Computed values

With r2SCAN+DMFT at 600 K with no U on the anions and a fixed double counting, we obtain for CuCr2O4 in I41/amd (double counting: fixed, kelvin: 600, wavelength: 200) (remark: as a metal, which may be false) a band gap in the paramagnetic state (DMFT optics) of 0.0 eV.
With r2SCAN, with independent particles, we obtain for MgGaAl in No. 62 (gap: HSE06, wavelength: 193, period: 100, width: 30, height: 300) a film refractive index at 193 nm of 0.29 and a 193 nm k value of the film of 2.16.
Calculations on Mn3Sn2Ge in No. 191 with r2SCAN yield a bulk modulus K of 94 GPa.
With HSE06+D3, we obtain for ErOBr in No. 129 (remark: 4f levels left out) a calculated E_g^dir of 5.50 eV and a calculated band gap in the presence of spin-orbit coupling of 5.36 eV.
With r2SCAN+U, we obtain for CuMg(SO4)2 in No. 14 a maximum on-site magnetic moment of 0.75 μ_B, a net magnetization of 0.00 T and a ferromagnetic stabilization energy relative to the lowest competing magnetic order of -7 meV per magnetic atom.
Calculations on andalusite-type Al2GeO5 with HSE06 yield a calculated E_g^dir of 5.74 eV, a calculated band gap in the presence of spin-orbit coupling of 5.74 eV, a density of 3.80 g/cm³ and an energy relative to competing phases of 9 meV per atom.
Calculations on the (100) surface of TiNb5 in Cmmm with r2SCAN yield a vacuum work function of 4.57 eV.
With G₀W₀@r2SCAN, we obtain for ThRe2Al10 in Cmcm a G0W0 electron lifetime at 2 eV of 10.2 fs, a single-shot GW inelastic MFP of excited electrons at 2 eV of 2.0 nm, a single-shot GW inelastic MFP of excited electrons at 5 eV of 0.6 nm, a G0W0 hole lifetime at 2 eV of 6.3 fs and a G0W0 hole inelastic mean free path at 2 eV of 1.41 nm.
With r2SCAN+U+rVV10, we obtain for CuGa2(SeO3)4 in No. 14 (remark: the magnetic order is undecided) a net magnetization of 0.00 μB/atom.
With r2SCAN, we obtain for La4GeSe3 in No. 139 a ρ_el-ph (T = 300 K, lowest-resistivity direction) of 23.88 μΩ-cm.
With Boltzmann equation in the hybrid HSE06, with In's mass set to 45, we obtain for In2Si2O7 in C2/m (temperature: 300, grain: 20, mass of: In, mass: 45.0) a coherence fraction κ_C/κ_L at room temperature (HSE06 phonon BTE, one element's mass changed) of 4.03 %, a proportion of heat-carrying phonon scattering due to 4-phonon interactions at room temperature (Peierls-Boltzmann equation, HSE06 hybrid functional, one element assigned a different mass) of 11.7 %, a κ_L-weighted median phonon MFP at room temperature (HSE06 BTE, one element's atomic mass modified) of 50.0 nm, a κ_L along a at room temperature (HSE06 BTE, one element's mass changed) of 9.74 W/(m K), a HSE06 phonon thermal conductivity in the b direction at room temperature from Boltzmann transport theory with one element's mass artificially altered of 10.23 W/(m K) and a HSE06 phonon thermal conductivity in the c direction at room temperature from the Boltzmann transport equation with the mass of one atomic species changed of 12.52 W/(m K).
With r2SCAN, we obtain for a (110)-oriented surface of HfZrSb in No. 129 an E_surf of 1.39 J m⁻².
Calculations on PtSeO4 in P42/m with HSE06 yield a calculated E_g^dir of 3.72 eV.
Calculations on B3 calcium monotelluride with HSE06 yield a calculated E_g^dir of 3.89 eV, a calculated band gap in the presence of spin-orbit coupling of 3.64 eV, a density of 3.12 g/cm³ and an energy relative to competing phases of 259 meV per atom. As measured, CaTe (B1, Fm-3m) has a density of 4.33 g/cm³. As measured, CaTe (Fm-3m) has an optical gap of 4.1 eV.
Calculations on BaSr2Zn4 in No. 71 with phonons alone in r2SCAN, at 300 K yield an electron λ_mfp (300 K, r2SCAN, any SOC correction applied) of 4.7 nm and a r2SCAN electron-phonon resistivity at room temperature, SOC-corrected where applicable of 49.64 μΩ-cm.
Calculations on Sc3Ni3Al in Cmcm with r2SCAN with the coupling to phonons yield an electronic specific heat coefficient γ calculated with r2SCAN of 11.67 mJ/(mol K²).
With r2SCAN+U, we obtain for Mn2CrSbO6 in P21/c a shear modulus μ of 94 GPa and a modulus of elasticity of 243 GPa.
Calculations on Sr2SnBi2 in Immm with r2SCAN+rVV10 yield a formation energy of -0.78 eV per atom.
Calculations on InAlS3 in No. 169 with HSE06 with spin-orbit coupling where it matters, averaged at 300 K, over all directions yield a HSE06 mean hole effective mass m_h* of 2.67 mₑ.
Calculations on Sc2AsSe in No. 74 with r2SCAN yield a net magnetization of 0.00 μB/atom.
With r2SCAN, we obtain for ScHf3Si4 in Pm a mean atomic volume of 17.1 Å3/atom.
With linear response in r2SCAN, we obtain for Ca3Cu4Si4 in No. 71 a λ of 0.36.
With HSE06, we obtain for K3SbSe4 in R3c a calculated E_g^dir of 2.39 eV.
With r2SCAN, we obtain for EuGd3S4 in No. 47 a bulk modulus K of 84 GPa.
With PBEsol, we obtain for a (0001)-oriented surface of D019 Ti3Ga in No. 194 an E_surf of 2.14 J m⁻².
With r2SCANh, we obtain for CuTaO3 in No. 12 a clamped-ion dielectric permittivity ε(∞) of 4.43, a frequency of the lowest Γ-point optical mode of 46 1/cm and a maximum zone-center phonon frequency with LO-TO splitting of 973 1/cm.
Calculations on Y2ON in No. 166 with r2SCAN yield a reflectance contrast between polarisations at 633 nm of 15 points, a ⟨ε_2^inter⟩ (λ = 800–2500 nm) of 3.3, an average C_abs/V of a small sphere in water (λ = 700–1350 nm) of 4.7 μm² per μm³ and an average C_abs/V of a small sphere in water (λ = 400–700 nm) of 56.7 μm² per μm³.
With r2SCAN, we obtain for olivine LiInGeO4 a bulk modulus K of 104 GPa.
Calculations on a (101)-oriented surface of Sr3MgGeN4 in No. 52 with r2SCAN yield an E_surf of 1.20 J m⁻².
Calculations on LuIr7 in No. 225 with r2SCAN yield a median-to-maximum ratio of the plasma frequencies along the three principal axes of 1, an integrated solar absorptance A_sol of an optically flat surface of 24 %, a visible light transmittance of a film 10 nm thick of 13 %, a negative of the ratio of the real to the imaginary part of the permittivity at 633 nm of 0.56, a reflectivity R(λ = 633 nm) of 72 % and a reflectance contrast between polarisations at 633 nm of 0 points.
With HSE06 with spin-orbit coupling where it matters, over all directions, we obtain for stannite Cu2ZnSiTe4 in No. 121 a conduction-band effective mass of 0.25 mₑ.
Calculations on TiTa5C4 in No. 12 with r2SCAN yield a photon-energy span of the hyperbolic band of 0.00 eV, a chroma in the L*a*b* color space of 2, a CIELAB L* of 75.8, a CIELAB a* of 0.00, a CIELAB b* of 2 and a lowest principal plasma energy of 2.37 eV.